Formula; Symmetry; Theory; Result; observed
MgAuF5; P-1, no. 2; Boltzmann equation in r2SCAN; "share of the lattice thermal conductivity that is tunnelling between modes at 300 K by the Boltzmann equation in r2SCAN 7.65 %; ratio of the best direction's lattice thermal conductivity to the worst's at 300 K by the Boltzmann equation in r2SCAN 2.24; lattice thermal conductivity in its worst direction at 300 K by the Boltzmann equation in r2SCAN 2.62 W/(m K); mean width of the phonons, as a share of their frequency, at 300 K by the Boltzmann equation in r2SCAN 3.67 %; mean lattice thermal conductivity in r2SCAN at 300 K 4.32 W/(m K)"; -
BaLu2O4; Pnma, no. 62; Boltzmann equation in r2SCAN; "share of the lattice thermal conductivity that is tunnelling between modes at 300 K by the Boltzmann equation in r2SCAN 5.60 %; ratio of the best direction's lattice thermal conductivity to the worst's at 300 K by the Boltzmann equation in r2SCAN 2.33; lattice thermal conductivity in its worst direction at 300 K by the Boltzmann equation in r2SCAN 4.69 W/(m K); mean width of the phonons, as a share of their frequency, at 300 K by the Boltzmann equation in r2SCAN 2.10 %; mean lattice thermal conductivity in r2SCAN at 300 K 7 W/(m K)"; -
Sr2Bi2Se5; P-3m1; Boltzmann equation in r2SCAN+rVV10; "share of the lattice thermal conductivity that is tunnelling between modes at 300 K by the Boltzmann equation in r2SCAN 10.60 %; ratio of the best direction's lattice thermal conductivity to the worst's at 300 K by the Boltzmann equation in r2SCAN 3.41; lattice thermal conductivity in r2SCAN with dispersion forces at 300 K in the worst direction 0.75 W/(m K); mean width of the phonons, as a share of their frequency, in r2SCAN with dispersion forces at 300 K 2.3 %; mean lattice thermal conductivity at 300 K by the Boltzmann equation in r2SCAN 1.96 W/(m K)"; -
ScIn3S6; R3, no. 146; Boltzmann equation in r2SCAN+rVV10; "share of the lattice thermal conductivity that is tunnelling between modes at 300 K by the Boltzmann equation in r2SCAN 7.92 %; ratio of the best direction's lattice thermal conductivity to the worst's at 300 K by the Boltzmann equation in r2SCAN 1.19; lattice thermal conductivity in its worst direction at 300 K by the Boltzmann equation in r2SCAN 2.83 W/(m K); mean width of the phonons, as a share of their frequency, at 300 K by the Boltzmann equation in r2SCAN 2.83 %; mean lattice thermal conductivity at 300 K by the Boltzmann equation in r2SCAN 3.00 W/(m K)"; -
chalcopyrite BeSnAs2; I-42d; Boltzmann equation in r2SCAN+rVV10; "share of the lattice thermal conductivity that is tunnelling between modes at 300 K by the Boltzmann equation in r2SCAN 0.43 %; ratio of the best direction's lattice thermal conductivity to the worst's at 300 K by the Boltzmann equation in r2SCAN 1.16; lattice thermal conductivity in its worst direction at 300 K by the Boltzmann equation in r2SCAN 22.78 W/(m K); mean width of the phonons, as a share of their frequency, at 300 K by the Boltzmann equation in r2SCAN 0.28 %; mean lattice thermal conductivity at 300 K by the Boltzmann equation in r2SCAN 25.15 W/(m K)"; -
Ca6HfO8; Fm-3m; Boltzmann equation in r2SCAN; "share of the lattice thermal conductivity that is tunnelling between modes at 300 K by the Boltzmann equation in r2SCAN 4.74 %; ratio of the best direction's lattice thermal conductivity to the worst's at 300 K by the Boltzmann equation in r2SCAN 1.00; lattice thermal conductivity in its worst direction at 300 K by the Boltzmann equation in r2SCAN 7.56 W/(m K); mean width of the phonons, as a share of their frequency, at 300 K by the Boltzmann equation in r2SCAN 1.77 %; mean lattice thermal conductivity at 300 K by the Boltzmann equation in r2SCAN 7.56 W/(m K); mean lattice thermal conductivity in r2SCAN at 300 K in grains of 20 nm 2.81 W/(m K)"; -
TiGeO4; Cmmm, no. 65; Boltzmann equation in r2SCAN; "share of the lattice thermal conductivity that is tunnelling between modes at 300 K by the Boltzmann equation in r2SCAN 2.54 %; ratio of the best direction's lattice thermal conductivity to the worst's at 300 K by the Boltzmann equation in r2SCAN 2.14; lattice thermal conductivity in its worst direction at 300 K by the Boltzmann equation in r2SCAN 12.87 W/(m K); mean width of the phonons, as a share of their frequency, in r2SCAN at 300 K 2.3 %; mean lattice thermal conductivity in r2SCAN at 300 K 19.0 W/(m K)"; -
rhombohedral Bi2Te3; -; Boltzmann equation in r2SCAN+rVV10; "share of the lattice thermal conductivity that is tunnelling between modes at 300 K by the Boltzmann equation in r2SCAN 5.00 %; ratio of the best direction's lattice thermal conductivity to the worst's at 300 K by the Boltzmann equation in r2SCAN 2.99; lattice thermal conductivity in its worst direction at 300 K by the Boltzmann equation in r2SCAN 0.74 W/(m K); mean width of the phonons, as a share of their frequency, at 300 K by the Boltzmann equation in r2SCAN 2.10 %; mean lattice thermal conductivity at 300 K by the Boltzmann equation in r2SCAN 1.72 W/(m K)"; thermal conductivity 1.7 W/(m K) (300 K)
PbSiTe2; Pm, no. 6; Boltzmann equation in r2SCAN+rVV10; "share of the lattice thermal conductivity that is tunnelling between modes at 300 K by the Boltzmann equation in r2SCAN 5.70 %; ratio of the best direction's lattice thermal conductivity to the worst's at 300 K by the Boltzmann equation in r2SCAN 2.34; lattice thermal conductivity in its worst direction at 300 K by the Boltzmann equation in r2SCAN 0.94 W/(m K); mean width of the phonons, as a share of their frequency, at 300 K by the Boltzmann equation in r2SCAN 4.36 %; mean lattice thermal conductivity in r2SCAN with dispersion forces at 300 K 1.52 W/(m K)"; -
AgCuCdSiTe4; I-4, no. 82; Boltzmann equation in r2SCAN+rVV10; "share of the lattice thermal conductivity that is tunnelling between modes at 300 K by the Boltzmann equation in r2SCAN 4.31 %; ratio of the best direction's lattice thermal conductivity to the worst's at 300 K by the Boltzmann equation in r2SCAN 1.19; lattice thermal conductivity in its worst direction at 300 K by the Boltzmann equation in r2SCAN 1.73 W/(m K); mean width of the phonons, as a share of their frequency, at 300 K by the Boltzmann equation in r2SCAN 3.06 %; mean lattice thermal conductivity at 300 K by the Boltzmann equation in r2SCAN 1.95 W/(m K)"; -
α-SrSiO3; -; Boltzmann equation in r2SCAN; "share of the lattice thermal conductivity that is tunnelling between modes at 300 K by the Boltzmann equation in r2SCAN 11.35 %; ratio of the best direction's lattice thermal conductivity to the worst's at 300 K by the Boltzmann equation in r2SCAN 1.41; lattice thermal conductivity in r2SCAN at 300 K in the worst direction 2.63 W/(m K); mean width of the phonons, as a share of their frequency, at 300 K by the Boltzmann equation in r2SCAN 2.23 %; mean lattice thermal conductivity at 300 K by the Boltzmann equation in r2SCAN 3.00 W/(m K)"; -
orthorhombic CaHfO3; Pnma, no. 62; Boltzmann equation in r2SCAN; "share of the lattice thermal conductivity that is tunnelling between modes at 300 K by the Boltzmann equation in r2SCAN 10.14 %; ratio of the best direction's lattice thermal conductivity to the worst's at 300 K by the Boltzmann equation in r2SCAN 1.17; lattice thermal conductivity in its worst direction at 300 K by the Boltzmann equation in r2SCAN 4.47 W/(m K); mean width of the phonons, as a share of their frequency, at 300 K by the Boltzmann equation in r2SCAN 2.34 %; mean lattice thermal conductivity in r2SCAN at 300 K 4.91 W/(m K)"; -
grossite CaAl4O7; -; Boltzmann equation in r2SCAN; "share of the lattice thermal conductivity that is tunnelling between modes at 300 K by the Boltzmann equation in r2SCAN 7.00 %; ratio of the best direction's lattice thermal conductivity to the worst's at 300 K by the Boltzmann equation in r2SCAN 1.53; lattice thermal conductivity in its worst direction at 300 K by the Boltzmann equation in r2SCAN 7.98 W/(m K); mean width of the phonons, as a share of their frequency, in r2SCAN at 300 K 1.2 %; mean lattice thermal conductivity in r2SCAN at 300 K 9.66 W/(m K)"; -
In2SbP; R3m; Boltzmann equation in r2SCAN; "share of the lattice thermal conductivity that is tunnelling between modes at 300 K by the Boltzmann equation in r2SCAN 0.33 %; mean width of the phonons, as a share of their frequency, at 300 K by the Boltzmann equation in r2SCAN 0.85 %"; -
Mg3MoO6; R3, no. 146; Boltzmann equation in r2SCAN; "share of the lattice thermal conductivity that is tunnelling between modes at 300 K by the Boltzmann equation in r2SCAN 7.01 %; ratio of the best direction's lattice thermal conductivity to the worst's at 300 K by the Boltzmann equation in r2SCAN 1.10; lattice thermal conductivity in its worst direction at 300 K by the Boltzmann equation in r2SCAN 6.13 W/(m K); mean width of the phonons, as a share of their frequency, in r2SCAN at 300 K 2.0 %; mean lattice thermal conductivity in r2SCAN at 300 K 6.53 W/(m K)"; -
orthorhombic Sr2Si; -; Boltzmann equation in r2SCAN; "share of the lattice thermal conductivity that is tunnelling between modes at 300 K by the Boltzmann equation in r2SCAN 9.00 %; ratio of the lattice thermal conductivity in r2SCAN at 300 K in the best direction to that in the worst 1.19; lattice thermal conductivity in r2SCAN at 300 K in the worst direction 1.39 W/(m K); mean width of the phonons, as a share of their frequency, in r2SCAN at 300 K 2.2 %; mean lattice thermal conductivity at 300 K by the Boltzmann equation in r2SCAN 1.52 W/(m K)"; -